Simulation summary

Compound  Symmetry  Case  experimental value  Functional  Remark  Result
HfNaS2  R-3m, No. 166  -  -  DFT (PBEsol)  without LO-TO splitting  top zone-centre optical mode 331 cm⁻¹
ZnHgMg2S4  P3m1, No. 156  under 2 GPa  -  hybrid DFT (HSE06)  -  atomic volume 22.1 Å3/atom
MgRuO4  Pnc2  +1.6% biaxial strain in the (001) plane  -  SevenNet-0 (machine-learned potential)  -  atomic volume 11.3 Å3/atom
Y2C electride  -  -  -  DFT-LDA  -  average DOS within approximately ±0.2 eV of the Fermi level 0.964 states/eV per atom; average band velocity magnitude at E_F 2.194 10⁵ m/s
SnInRh2  P4/mmm, No. 123  -  -  hybrid DFT (HSE06)  without LO-TO splitting  top zone-centre optical mode 201 cm⁻¹
MgKSb  P4/nmm, No. 129  -  -  DFT (r2SCAN)  -  orientation-averaged phonon thermal conductivity at room temperature 3.798 W/m-K; κ_ph(300 K) perpendicular to the c axis 4.913 W/m-K; lattice thermal conductivity in the c direction at room temperature 1.568 W/m-K; average lattice thermal conductivity of the isotopically pure crystal at room temperature 3.866 W/m-K
CuAuLa2Ge2  P3m1, No. 156  -  -  PET-OMAD-S (machine-learned potential)  -  bulk modulus 82 GPa
SNF  P-42_1c, No. 114  under 2 GPa  -  DD-r²SCANH  -  calculated band gap 6.18 eV
Cd2ZnMn6V3  Cmmm, No. 65  -  -  DFT (PBEsol)  doubtful  bulk modulus 149 GPa
BiLa3Sc4O12  P1, No. 1  -1% isotropic strain within the (001) plane  -  DFT (r2SCAN)  -  strain energy E_s 2.035 meV atom⁻¹; mean in-plane stress (negative in compression) -2.493 GPa
H  Pa-3  -  H2 (P63/mmc): refractive index = 1.13 (at 514 nm, 4.4 K)  G0W0+BSE  -  binding energy E_b of the lowest-energy direct exciton 3.372 eV; energy of the first bright exciton 12.53 eV; refractive index at 589 nm including excitonic effects 1.272
NiPtIrHf  Pmmm, No. 47  -  -  MACE-MPA-0 (machine-learned potential)  -  atomic volume 15.0 Å3/atom
PtSn2Zr2S10  P-3m1, No. 164  under 0.5 GPa  -  r²SCAN+D3(BJ)  -  atomic volume 21.6 Å3/atom
ThCaRbCsSe4  P2/m, No. 10  -  -  r²SCAN+rVV10  doubtful  m_h* (harmonic average over directions) 0.743 mₑ
Al2PAs  R-3m  +2.4% biaxial strain in the (0001) plane  -  revTPSS  -  atomic volume 17.4 Å3/atom
GaSc3Se4Te2  C2, No. 5  -  -  DFT (PBEsol)  -  G_VRH 19.06 GPa; VRH-averaged elastic modulus E 49.72 GPa; highest Γ-point phonon frequency of the simulation cell 265.3 cm⁻¹; polycrystalline Poisson's ratio ν (Hill average) 0.304; aggregate compressional wave velocity V_P 3.678 km/s; speed of sound (shear waves, polycrystal) 1.951 km/s